Compound, Symmetry, System, Method, Remark, Result, experiment
Cr4CoRh, "Pmma, orthorhombic", 2 + 2 superlattice, DFT (r2SCAN), doubtful, mean distance to the nearest neighbour 2.435 Å; lattice constant a 4.672 Å; lattice constant b 4.644 Å; lattice constant c 6.570 Å; mean distance from Rh to its 16 nearest neighbours 2.768 Å, -
Ag4Au2InSn, "P3m1, trigonal", 2 + 2 superlattice, DFT (r2SCAN), "doubtful: differences from other cells or methods may come from unequal k-meshes, smearings or other settings", mean distance to the nearest neighbour 2.909 Å; lattice constant a 3.055 Å; lattice constant c 38.02 Å; mean distance from In to its 12 nearest neighbours 3.011 Å, -
HfScGa4, Pmma, 2 + 2 superlattice, DFT (r2SCAN), doubtful, mean distance to the nearest neighbour 2.602 Å; lattice constant a 4.233 Å; lattice constant b 3.330 Å; lattice constant c 14.65 Å, -
tetragonal BaO2, -, -, hybrid DFT (HSE06), doubtful: two programs disagree under PBEsol, mean distance to the nearest neighbour 1.877 Å; lattice constant c 3.804 Å, "a = 3.811, c = 6.822 Å (diffraction)"
Yb2PdPtSb2, "P-4m2, tetragonal", 1 + 1 superlattice, DFT (r2SCAN), doubtful, mean distance to the nearest neighbour 2.837 Å, -